Calculated properties

formula	symmetry	system	theory	remark	result	measured
IrLiMgZn	F222	-	DFT-r2SCAN	doubtful: the cell and its end members may not have kept one structure	ΔH_mix relative to MgIrZn₂ (I4/mmm) and MgIrLi₂ (I4/mmm) -50.74 meV per atom	-
MgZnSSe	P63mc	(10-10) surface, 6.9 Å film	DFT-HSE06	-	computed smallest valence-to-conduction band gap at the same k-point 3.343 eV	-
CoF₆Pt	R3̄	Cr-for-Co substitution, 1 out of 4	SCAN+rVV10	doubtful: it includes the strain energy of another functional's geometry	substitutional energy -1.93 eV	-
BaCu3S3	Pm-3n	-	DFT-r2SCAN	-	a 6.467 angstrom	-
HfSi₃Ti₂	C2	-	DFT-r2SCAN	-	computed E_g 0.00 eV	-
AsC₂Mo₆P	Amm2	-	DFT-r2SCAN	-	crystal density 8.871 g/cm³; average nearest-neighbor distance 2.183 angstrom; a 7.858 angstrom; lattice parameter b 3.159 angstrom; c 10.64 angstrom; mean interatomic distance between arsenic and its 8 nearest neighbouring atoms 2.645 angstrom	-
CrNSiTi	R3m	(112̄0)-oriented surface, thickness t = 5.8 Å	DFT-r2SCAN	-	average nearest-neighbor distance 2.096 angstrom; z_max − z_min of the slab's atomic positions 4.370 angstrom; minimum interatomic distance 1.931 angstrom	-
AgAu₃	P6̄m2	(112̄0)-oriented surface, thickness t = 4.3 Å	DFT-r2SCAN	doubtful	density of states within about 0.2 eV of the Fermi energy 0.234 states/eV per atom	-
F₆PdRb	-	(112̄0)-oriented film, ~8 Å thick, indexed on the ordered crystal's axes	DFT-HSE06	-	work function Φ 10.06 eV	-
Mo₄Nb₃W	P4/mmm	Ta-for-Mo substitution (8-fold site), Ta doping level: 6.25%	r²SCAN+SOC	-	density of states within about 0.4 eV of the Fermi energy 0.583 states/eV per atom	-
Cu₂Pd₇	P3̄1m	-	DFT-HSE06	-	density of states within about 0.4 eV of the Fermi energy 0.827 states/eV per atom; G_VRH 37.42 GPa; Hill Young's modulus E_H 104.4 GPa; elastic stiffness constant C11 233.0 GPa; elastic stiffness constant C12 141.1 GPa; elastic stiffness constant C13 120.8 GPa	-
Bi₂MgZr₆	P31m	neutral Mg self-interstitial, supercell size: 27 atoms, reference: pure elements	DFT-PBEsol	-	energy of formation 2.81 eV	-
Au₉BiGa₂	P6/mmm	-	DFT-r2SCAN	-	a 8.816 angstrom; c 3.317 angstrom	-
MgPb₃Se₅Sn	Cm	-	SevenNet-l3i5 (machine-learned potential)	-	G_VRH 21.93 GPa; Hill Young's modulus E_H 56.70 GPa; highest Γ-point phonon frequency of the simulation cell 187.2 cm-1; ΔH_mix relative to MgPb₄Se₅ (C2/m) and MgSn₄Se₅ (C2/m) -0.883 meV per atom; Poisson's ratio (Hill) 0.293; v_L (polycrystal) 3.292 km s⁻¹	-
GeMgO₆SiZn	Cm	-	DFT (LDA)	-	formation energy per atom -2.43 eV per atom	-
BaBiF₂Sr	I4mm	(100)-oriented surface, thickness t = 8.2 Å	DFT-PBEsol	doubtful	density of states within about 0.2 eV of the Fermi energy 0.343 states/eV per atom	-
Co	P6/mmm	(0001)-oriented surface, thickness t = 3.2 Å	DFT-HSE06	doubtful: the cells may be in different spin or electronic states, so their differences needn't come from the stated change	density of states within about 0.2 eV of the Fermi energy 0.223 states/eV per atom; near-E_F spin polarization 18.33 %; largest on-site spin moment 2.288 μB	-
AlGa₂In₃N₆	R3	Cd-for-Ga substitution (site 1 of 2), 1 out of 4	SCAN+rVV10	doubtful: the moment doesn't fit the electron count, so bands are partly filled on this k-mesh	total magnetization of the cell 0.749 μB; largest on-site spin moment 0.107 μB	-
BaP₂Pd₂Sr	P3̄m1	Se-for-P substitution, 1 out of 8	DFT-r2SCAN	-	a 4.210 angstrom; c 9.153 angstrom; average distance from the dopant site to its 3 nearest neighbors 2.544 angstrom; relative change in volume per atom 0.882 %	-
ordered W₀.₁₂₅Mo₀.₈₇₅	R3̄m	neutral Mo vacancy (site 1 of 3), 32-atom supercell	DFT-PBEsol	doubtful	density of states within about 0.4 eV of the Fermi energy 0.604 states/eV per atom	-
hexagonal GaTe	P6₃/mmc	-	B3LYP	-	computed maximum gap around the Fermi energy 1.275 eV; computed energy gap between occupied and unoccupied states 1.275 eV	GaTe (P63/mmc): smallest direct gap = 1.45 eV (film, optical transmission)
CoIn₂Sc₃	P4/mmm	(110)-oriented surface, thickness t = 9.0 Å	DFT-PBEsol	-	γ_surf 1.28 J m⁻²	-
GeSe₂	I4̄2d	C-for-Ge substitution, 1 out of 10	DFT-HSE06	-	computed maximum gap around the Fermi energy 2.565 eV; computed energy gap between occupied and unoccupied states 2.565 eV	undoped GeSe2 (amorphous): optical gap = 2.2 eV (optical absorption)
FLiO₄SiSr₂	P2₁/m	Na-for-Li substitution, 1 out of 4	DFT-r2SCAN	-	substitutional energy 0.80 eV	-